CdPbCaO2ICl in Cm, monoclinic by PBEsol => energy of formation -1.6 eV per atom
BiRuZrLi in F-43m, cubic by HSE06 => energy of formation -0.6 eV per atom
Zn2MgSe2Te in P3m1, trigonal by PET-OMat-S+D3(BJ) (machine-learned potential) => energy of formation -0.7 eV per atom
BeTe in P42/mnm, tetragonal by PBEsol => energy of formation -0.3 eV per atom
BiAgSrBa in F-43m, cubic by HSE06 => energy of formation -0.7 eV per atom
K3Rb3OS2 in Fmm2, orthorhombic by PBEsol => energy of formation -1.0 eV per atom
AlCoZnZr in F-43m, cubic by RPA@PBEsol (remark: doubtful: it includes the strain energy of another functional's geometry) => energy of formation -0.4 eV per atom
Sc2SSeTe in P21/m, monoclinic by LDA (remark: doubtful: it includes the strain energy of another functional's geometry) => energy of formation -1.6 eV per atom
ordered HgS0.75Te0.25 in P-4m2, tetragonal by vdW-DF2 => energy of formation 0.0 eV per atom
ordered Si0.75Ge0.25C in P-43m, cubic by r2SCAN => energy of formation -0.2 eV per atom
Nb2Ru in P-3m1 by PET-OMAD-S (machine-learned potential) => energy of formation -0.2 eV per atom
Sn5Sr in P6/mmm, hexagonal by MACE-MPA-0 (machine-learned potential) => energy of formation -0.3 eV per atom
BiAlBa2O6 in Fm-3m, cubic by HSE06 => energy of formation -2.2 eV per atom
AlLiS2 in R-3m, rhombohedral by PET-MAD-S 1.6 (machine-learned potential) => energy of formation -1.4 eV per atom
Pb3S2Te in P-3m1, trigonal by r2SCAN => energy of formation -0.6 eV per atom
AlAg2Sc3 in P-3m1, trigonal by LAK (remark: doubtful: it includes the strain energy of another functional's geometry) => energy of formation -0.2 eV per atom
InGaBAs3 in Cm by PBEsol => energy of formation 0.0 eV per atom
Al3CuPd2 in P-3m1, trigonal by PBEsol => energy of formation -0.7 eV per atom
Ni4LaSi in Cmmm, orthorhombic by r2SCAN => energy of formation -0.5 eV per atom
HgCu2SiSTe3 in Cm, monoclinic by HSE06 => energy of formation -0.3 eV per atom
Na3SbS2Se2 in Fmm2 by r2SCAN+rVV10 => energy of formation -0.9 eV per atom
antifluorite Mg2Ge in Fm-3m by PBEsol => energy of formation -0.3 eV per atom [lab value: formation enthalpy -120 kJ/mol (most negative of the published measurements)]
ZnTi5 in P4/mmm, tetragonal by PET-OMAD-S (machine-learned potential) (remark: doubtful: it relaxed to a cell whose proportions differ from the given one's by over 8%) => energy of formation -0.1 eV per atom
K3HF2 in Immm by LDA (remark: doubtful: it includes the strain energy of another functional's geometry) => energy of formation -2.0 eV per atom